First-principles data

RbBaAlF6 [P63mc]; HSE06; calculated Eg 10.1 eV
WB2 [Pmmn]; GGA-PBE; calculated Eg 0.0 eV; vs measured: WB2 (P63/mmc): band gap 0 eV (metallic, no gap)
CsLuCdTe3 [Cmcm]; HSE06; calculated Eg 2.2 eV
Bi2Te2Se [R-3m]; HSE06+D3; calculated Eg 0.4 eV; vs measured: band gap 0.3 eV (kawazulite, rhombohedral tetradymite-type, single crystal, 295 K, infrared reflectance with Kramers-Kronig analysis)
Ni11Be7P2 [C2/m]; r²SCAN; calculated Eg 0.0 eV
Co2ZrPb [Fm-3m]; r²SCAN; calculated Eg 0.0 eV
Ba9Hf7O21(OH)4 [P1]; HSE06; calculated Eg 4.9 eV
TlY2CuO4 [R-3m]; HSE06; calculated Eg 1.5 eV
NbBr3F6 [C2]; HSE06; calculated Eg 3.0 eV
As2S [I212121]; HSE06; calculated Eg 0.7 eV
Cs4Ag4Te3Cl2 [P3m1]; HSE06; calculated Eg 1.2 eV
Bi2Mn2Se5 [P-3m1]; HSE06; calculated Eg 1.6 eV
Ba3Er2O6 [C2/m]; HSE06 (remark: 4f levels left out); calculated Eg 4.2 eV
MnN2O2Cl4 [C2/m]; r2SCAN+rVV10; calculated Eg 0.7 eV
Hf2Br6Cl [C2/m]; r2SCAN+rVV10; calculated Eg 0.6 eV
Tm2CdS4 [Fd-3m]; r²SCAN (remark: 4f levels left out); calculated Eg 1.6 eV; vs measured: optical gap 2.4 eV (spinel, approximate, optical absorption)